Simulation summary

ZnAl2O4 spinel (space group Fd-3m) by HSE06+D3 (remark: of the electrons alone, at long wavelengths) -> refraction index 1.77, optical birefringence 0.000; vs experiment: refractive index = 1.775 (powder, at 589 nm, grain immersion in white light)
B2 ZrCo (space group No. 221) by rev-vdW-DF2 -> spin magnetic moment of Zr 0.00 Bohr magnetons, spin magnetic moment of Co 0.58 Bohr magnetons
monoclinic Al1 Ca1 N3 Si1 (space group No. 9) by RPBE -> atomic volume 12.2 Å^3/atom
fluorite-type BaF2 by HSE06+D3 -> C33 96.4 GPa, C44 26.3 GPa, C66 26.3 GPa; vs experiment: C44 = 25.67 GPa (298 K, ultrasonic pulse superposition)
monoclinic HfO2 (space group No. 14), on the r2SCAN structure by HSE06 -> computed min. direct gap 5.76 eV; vs experiment: smallest direct gap = 5.61 eV (monoclinic, powder, 300 K, diffuse reflectance)
dolomite (CaMg(CO3)2) by PBE -> high-frequency relative permittivity 2.75
NiPS3 (space group C2/m) by optB88-vdW -> lattice constant a 5.836 angstrom, cell parameter along the b axis 10.110 angstrom, lattice parameter c 6.598 angstrom, lattice angle β 106.82 °; vs experiment: a = 5.816, b = 10.074, c = 6.621 Å (monoclinic layered, single crystal, 293 K, single-crystal XRD, on the paper's own axes)
hexagonal close-packed Tc by LDA -> atomic volume 13.8 Å^3/atom; vs experiment: volume = 14.30 Å³/atom (diffraction)
cubic CoO (space group No. 225) by vdW-DF2 (remark: in its own antiferromagnetic order) -> total magnetic moment per atom 0.00 μB/atom
orthorhombic LuSi (lutetium silicide) (space group No. 63) by PBE -> lattice constant a 4.151 angstrom, cell parameter along the b axis 10.274 angstrom, lattice parameter c 3.758 angstrom; vs experiment: a = 4.15, c = 3.75 Å (on the paper's own axes)
β-Mg2Si by HSE06+D3 -> computed min. direct gap 2.75 eV; vs experiment: smallest direct gap = 2.1 eV (fluorite, Γ15 to Γ1 transition, from optical spectra)
TiMn2 Laves phase by RPBE -> atomic volume 13.0 Å^3/atom; vs experiment: volume = 13.38 Å³/atom (diffraction)
corundum-type Cr2O3 by PBE -> enthalpy of formation -1.98 eV/atom; vs experiment: formation enthalpy = -1141 kJ/mol (trigonal)
zinc-blende HgSe (space group F-43m) by PBE0 -> enthalpy of formation -0.32 eV/atom; vs experiment: formation enthalpy = -0.30789 eV/atom (sphalerite, 298 K)
trigonal Ba3 Bi2 O9 Te1 (space group No. 165), on the r2SCAN structure by G₀W₀@r²SCAN -> computed energy band gap 3.60 eV
YAG (Y3Al5O12) (space group No. 230) by vdW-DF-cx -> G_iso 108 GPa, isotropic modulus of elasticity E 270 GPa, isotropic Poisson ratio ν 0.250, C11 325 GPa, C12 108 GPa, C13 108 GPa; vs experiment: shear modulus = 114 GPa (single crystal, 295 K, from measured single-crystal elastic constants), Young's modulus = 290 GPa (garnet, ceramic, slight Al excess, contains alumina inclusions), Poisson's ratio = 0.25 (single crystal), C11 = 328.1 GPa (cubic, single crystal, 298 K), C12 = 111.2 GPa (garnet, single crystal, 300 K)
tetragonal intermetallic PtHg (space group No. 123) by B3LYP -> Debye temp. 159 K; vs experiment: PtHg (tetragonal, P4/mmm): Debye temperature = 206 K (from recoil-free fraction, in two-phase PtHg/Hg2Pt sample, 199Hg Mössbauer spectroscopy)
half-Heusler ErPdBi by MS2 -> lattice constant a 6.581 angstrom; vs experiment: a = 6.595 Å (300 K, powder X-ray diffraction)
3C-SiC (space group F-43m) by BLYP (remark: of the electrons alone, at long wavelengths) -> refraction index 2.60, optical birefringence 0.000; vs experiment: refractive index = 2.63 (3C (β), at 671 nm, approximate); SiC (α (4H or 6H)): size of the birefringence = 0.043 (single crystal, at 589 nm)
alpha-NiS by PBE -> C33 212 GPa, C44 6.5 GPa, C66 18.5 GPa
calcite-type CoCO3 by LDA -> spin magnetic moment of Co 2.13 Bohr magnetons
cubic ReSi (rhenium silicide) (space group No. 198) by vdW-DF-cx -> enthalpy of formation -0.30 eV/atom; vs experiment: formation enthalpy = -52.7 kJ/mol, or -0.273 eV/atom (cubic, 298 K, uncertainty 20.9 kJ/mol)
Heusler Mn2VAl (space group No. 225) by r²SCAN+D4 -> lattice constant a 6.033 angstrom; vs experiment: a = 5.932 Å (L2_1)
XA-type Fe2CoSi by BLYP -> enthalpy of formation -0.19 eV/atom
spinel CdCr2O4 (space group No. 227) by optB86b-vdW (remark: in its own antiferromagnetic order) -> total magnetic moment per atom 0.00 μB/atom
hexagonal intermetallic NbCo3 (space group No. 186) by LAK -> enthalpy of formation -0.03 eV/atom; vs experiment: NbCo3 (phase not stated): formation enthalpy = -14.1 kcal/mol (298 K)
tetragonal intermetallic CeCoIn5 (space group No. 123) by r²SCAN+D3 -> lattice constant a 4.601 angstrom, lattice parameter c 7.453 angstrom; vs experiment: a = 4.601, c = 7.54 Å (tetragonal)
paraelectric SbSI (space group Pnma) by PBE0 -> atomic volume 32.7 Å^3/atom; vs experiment: volume = 29.73 Å³/atom (diffraction)
orthorhombic O20 P5 Rb3 Ti3 (space group No. 29) by RPBE -> computed min. direct gap 2.55 eV; vs experiment: band gap = 3.54 eV (orthorhombic, UV-Vis diffuse reflectance)
filled skutterudite CeRu4P12 by vdW-DF3-opt2 -> total magnetic moment per atom 0.00 μB/atom
tetragonal intermetallic ZrAu2 (space group No. 139) by PBEsol -> total magnetic moment per atom 0.00 μB/atom
Ti2AlC MAX phase (space group P63/mmc) by HSE06 -> lattice constant a 3.044 angstrom, lattice parameter c 13.669 angstrom; vs experiment: a = 3.063, c = 13.645 Å (powder, X-ray diffraction)